Calculated properties

- Ca2CdH6 (I4/mmm, no. 139): DFT-LDA volume 10 Å³ per atom
- FeB-type MnB (Pnma): r²SCAN volume 8 Å³ per atom; vs measured: volume = 8.59 Å³/atom (300 K, diffraction)
- B2 CoFe (Pm-3m), +3% biaxial strain in the (110) plane: EAM (force field) volume 12 Å³ per atom; vs measured: unstrained CoFe (Pm-3m): volume = 11.66 Å³/atom (diffraction)
- Pt2Se6Zr (C2/m, no. 12): rev-vdW-DF2 volume 23 Å³ per atom
- Ca2NbO6Ru (C2/m, no. 12): r²SCAN volume 12 Å³ per atom
- BaFSbSe2 (P21/c, no. 14): rVV10 volume 28 Å³ per atom; vs measured: BaFSbSe2 (P-1): volume = 26.88 Å³/atom (293 K, diffraction)
- In6P4AsSb (P3m1), at 6 GPa: mBEEF volume 25 Å³ per atom
- Mg2PbSe4Zn (Pm, no. 6): r²SCAN volume 27 Å³ per atom
- Mo3S2Se4Te2W (Pm, no. 6): rev-vdW-DF2 volume 21 Å³ per atom
- BeSe (P-3m1, no. 164): DFT-LDA volume 17 Å³ per atom
- Ga4ScV2 (I4/mmm, no. 139), at 8 GPa: TM volume 14 Å³ per atom
- Ge3Sc2Se3Te3 (R3m): r²SCAN+rVV10 volume 26 Å³ per atom